Simulation summary

In the lab, bulk ZrTiO4 (alloy, Pbcn) shows a band gap of 3.65 eV (diffuse reflectance at room temperature). DFT (PBEsol) gives the (010) monoclinic zirconium titanate surface (P2/c, #13) (5.1 Å film) a calculated smallest direct gap of 3.739 eV. r2SCAN meta-GGA predicts that the (100) orthorhombic Ag$_{2}$AsS$_{4}$Tl surface (I222, #23) (10.0 Å film) (remark: doubtful: the cells may differ in a second way, such as a distortion that only some of them made, so their differences needn't come from the stated change) has a calculated smallest direct gap of 1.456 eV.